First-principles data

InGa2Al3N6 (space group Cm)
functional: HSE06+D3(BJ)-ATM
calculated smallest direct gap: 3.244 eV

NaZnO4 (space group P2/m), +0.75% [010] uniaxial strain
functional: DFT (PBEsol)
density of states within about 0.2 eV of the Fermi level: 0.756 states/eV per atom
energy relative to the unstrained cell: 0.160 meV/atom
uniaxial stress, positive in tension: 0.536 GPa

SiSn (space group P63mc), P63mc configuration 2 prior to optimization
functional: GFN1-xTB (tight binding)
volume: 27.5 Å³/atom

Ga2In2SeTe5, nanosheet
functional: DFT (PBE)
remark: doubtful
ionization energy: 4.33 eV

TiO2-II (space group Pbcn)
functional: DFT (PBEsol)
remark: without LO-TO splitting
top optical phonon: 806 cm-1
experiment: TiO2 (rutile, P42/mnm): highest zone-centre phonon = 826 cm⁻¹ (B2g, highest Raman-active mode)

BaMgTe4 (space group P21/c)
functional: PBE0@PBE
calculated band gap: 2.27 eV

Y2Sc4InN7 (space group Cm)
functional: PET-OMAD-S (machine-learned potential)
energy of formation: -1.67 eV/atom

BaMgTi2O6 (space group Pmm2)
functional: GW (G0W0@PBE)
calculated band gap: 4.73 eV

Re3B (space group Cmcm), under biaxial strain of -1% in the (001) plane
functional: DFT (PBEsol)
calculated band gap: 0.00 eV
experiment: unstrained Re3B (Cmcm): band gap = 0 eV (a metal, no gap)

Mg5ZnSe6 (space group C2/m)
functional: DFT-LDA
remark: doubtful
hole mass (harmonic mean over directions): 0.554 m_e

Mg4GeBr4 (space group P-43m)
functional: PBE0
calculated smallest direct gap: 2.067 eV

HgZn5Te6 (space group Cm)
functional: DFT (r2SCAN)
mean electron mass: 0.09 m_e

PdNi (space group P-3m1), -3% equibiaxial strain in (0001), other strain components zero
functional: revPBE
density of states within about 0.2 eV of the Fermi level: 1.785 states/eV per atom
mean Fermi velocity: 2.349 10⁵ m/s
spin polarisation near the Fermi level: -71.38 %
largest spin moment on one atom: 0.819 μB

lanthanum oxide (space group P6/mmm), under biaxial strain of +1% in the (0001) plane
functional: DFT-LDA
mean electronic relative permittivity: 3.693
long-wavelength refractive index (mean over directions): 1.922
experiment: unstrained La2O3 (P-3m1): electronic permittivity = 4 (refractive index squared), refractive index = 1.89 (at 2000 nm)

PbSi5C5Sn (space group P3m1)
functional: vdW-DF-C09
density of states within about 0.4 eV of the Fermi level: 0.129 states/eV per atom

La2PdNiGa4 (space group Amm2), +1% [010] uniaxial strain
functional: DFT (PBEsol)
density of states within about 0.2 eV of the Fermi level: 0.672 states/eV per atom
energy relative to the unstrained cell: 0.745 meV/atom
uniaxial stress, positive in tension: 1.275 GPa